DFT results

HSE predicts that VInCd₂O₆ (space group C2/m) (+2% uniaxial strain along [001]) has a computed smallest direct gap of 2.587 eV.
HSE03 predicts that SnTiS₄ (space group I4̄) has a computed smallest direct gap of 2.014 eV.
r²SCAN+rVV10 gives ZnHgCdTe₃ (space group Cm) a computed smallest direct gap of 0.649 eV.
r²SCAN gives GaBN₂ (space group P4̄m2) a computed smallest direct gap of 3.942 eV.
HSE predicts that TiC3O8 (space group C2/m) (remark: doubtful: the step to a band edge, which was taken from another method's bands, may not hold here) has a computed smallest direct gap of 0.837 eV.
HSE predicts that SnMgO₂ (space group P4/nmm) has a computed smallest direct gap of 2.790 eV.
PW91 predicts that ordered Ga₀.₂₅Al₀.₇₅N (space group P3m1) (+1.5% biaxial strain in the (0001) plane) has a computed smallest direct gap of 3.101 eV. In experiments on Ga0.25Al0.75N (alloy, wurtzite, P63mc), the band gap is 5.25 eV (film, 300 K, deep-UV photoluminescence).
PBEsol+U gives TiPbO₃ (space group R3m) a computed smallest direct gap of 2.376 eV.